TPSSh run on Cd₄SeTe₃ in Pm, (001) biaxial strain, ε = -1.5% finished: calculated smallest direct gap = 1.242 eV
rev-vdW-DF2 run on AlYLaZn in F4̄3m finished: volume = 25.3 Å³/atom
r2SCAN+D3(BJ) run on AuC₂N₃ in Cmcm, (001) biaxial strain, ε = +1.2% (remark: without LO-TO splitting) finished: highest zone-center phonon = 2434 cm-1
HSE06 run on W₂RuN₃ in Cm (remark: doubtful: it includes the strain energy of another functional's geometry) finished: formation energy = -0.06 eV/atom
HISS run on Ni3In2Sn in P6/mmm finished: density of states within about 0.2 eV of the Fermi level = 0.343 states/eV per atom
GAM run on BiCsSTe in R3m finished: electron effective mass = 0.19 m_e
r²SCAN run on MgHfAu2Si2 in P-6m2 finished: formation energy = -0.50 eV/atom
r²SCAN run on Sn₂TiSrBa₂O₉ in P3̄m1 finished: density = 6.544 g/cm³, mean distance to the nearest neighbour = 2.177 Å, lattice constant a = 5.747 Å, lattice constant c = 7.022 Å, mean distance from Ba to its 12 nearest neighbours = 2.876 Å, mean distance from Sr to its 12 nearest neighbours = 2.862 Å
r²SCAN run on Sc3IrGa5 in P-62m finished: resistivity from phonons at 300 K (in the basal plane) = 27.52 μΩ cm, resistivity from phonons at 300 K (along c) = 25.38 μΩ cm, electron-phonon coupling constant λ = 0.239, electrons' mean free path at 300 K = 9.645 nm
r²SCAN run on Zn₆Cd₂S₅Se₃ in P3m1 finished: lowest optical phonon at the zone centre (negative if imaginary) = 21.09 cm⁻¹, mean lattice thermal conductivity at 300 K = 5.003 W/(m K), lattice thermal conductivity across the c axis at 300 K = 5.875 W/(m K), lattice thermal conductivity along the c axis at 300 K = 3.258 W/(m K), mean lattice thermal conductivity at 300 K with a single isotope of each element = 5.159 W/(m K)
LDA run on AlIn₂BSb₄ in Amm2 (remark: doubtful: it includes the strain energy of another functional's geometry) finished: formation energy = 0.18 eV/atom
LDA+SOC run on MgSn4Se5 in R-3m finished: density of states within about 0.2 eV of the Fermi level = 0.036 states/eV per atom
HSE06 run on CdScCsI₆ in P312 finished: volume = 49.2 Å³/atom
r2SCAN+rVV10 run on Sc₄NS₃ in Cmmm finished: volume = 16.0 Å³/atom
r2SCANh run on VCu₂NaSe₄ in P4̄2m finished: calculated band gap = 1.56 eV
vdW-DF2 run on FeMnCo₂ in P4/mmm finished: magnetic moment = 2.24 μB/atom
r²SCAN run on Nb4Mn in I4/m, +3% biaxial strain in the (001) plane finished: volume = 17.0 Å³/atom
r²SCAN run on AgScO in P4/nmm finished: density of states within about 0.2 eV of the Fermi level = 0.211 states/eV per atom, shear modulus (Hill average) = 31.92 GPa, Young's modulus (Hill average) = 85.16 GPa, elastic constant C11 = 139.2 GPa, elastic constant C12 = 86.80 GPa, elastic constant C13 = 56.65 GPa
rVV10 run on Pt₂Se₃Te in P3m1, +2% [11̄00] uniaxial strain finished: lowest optical phonon at the zone centre (negative if imaginary) = 33.06 cm⁻¹
PET-OMat-S (machine-learned potential) run on α-YC₂, (001) biaxial strain, ε = +2% finished: lowest optical phonon at the zone centre (negative if imaginary) = 284.9 cm⁻¹
r²SCAN run on Pb₂SSe in I4₁/amd finished: lattice constant a = 6.083 Å, lattice constant c = 12.14 Å, density = 7.766 g/cm³, mean distance to the nearest neighbour = 2.983 Å
PET-OMat-S (machine-learned potential) run on eta-Sn₄Au in Ccce (remark: without LO-TO splitting) finished: highest zone-center phonon = 129 cm-1
RPA@r2SCAN run on B3 MgO finished: formation energy = -2.92 eV/atom [measured: MgO (periclase, Fm-3m): formation enthalpy = -601.5 kJ/mol (298 K, assessed for consistency with phase equilibria)]
HSE06 run on Nb₃TaC₄ in I4/mmm finished: density of states within about 0.4 eV of the Fermi level = 0.275 states/eV per atom, highest zone-centre vibration of the computed cell = 616.0 cm⁻¹
rVV10 run on TiHf₂S₃Se₃ in P3m1 (remark: without LO-TO splitting) finished: highest zone-center phonon = 309 cm-1
DD-PBE0 run on Mg4ZnO5 in I4/m finished: calculated band gap = 6.26 eV
HSE06 run on RuB2-type OsB₂, external pressure of 6 GPa finished: calculated band gap = 0.00 eV [measured: OsB2 (Pmmn) at ambient pressure: band gap = 0 eV (a metal, no gap)]
SevenNet-l3i5 (machine-learned potential) run on Ca₄Ba₂P₂SbAs in I4mm finished: volume = 38.4 Å³/atom
PET-OMAD-S (machine-learned potential) run on SnPb₃SeTe₃ in P4/mmm finished: volume = 31.7 Å³/atom
r²SCAN run on LuCu2In in Fm-3m, on the lattice of LuAu2In finished: density of states within about 0.2 eV of the Fermi level = 0.374 states/eV per atom, mean Fermi velocity = 7.475 10⁵ m/s, Drude plasma energy (mean over directions) = 5.227 eV, resistivity times mean free path, ρλ (mean over directions) = 14.57 10⁻¹⁶ Ω m²
PBEsol run on Al₂AgMgSr in Imm2, with the lattice vectors of SrMgInAl₂ finished: resistivity at 300 K = 16.3 μΩ cm
r²SCAN run on ZnHgBe₂Se₄ in Cm, [100]–[010] shear strain: +1.8% finished: static dielectric constant = 11.3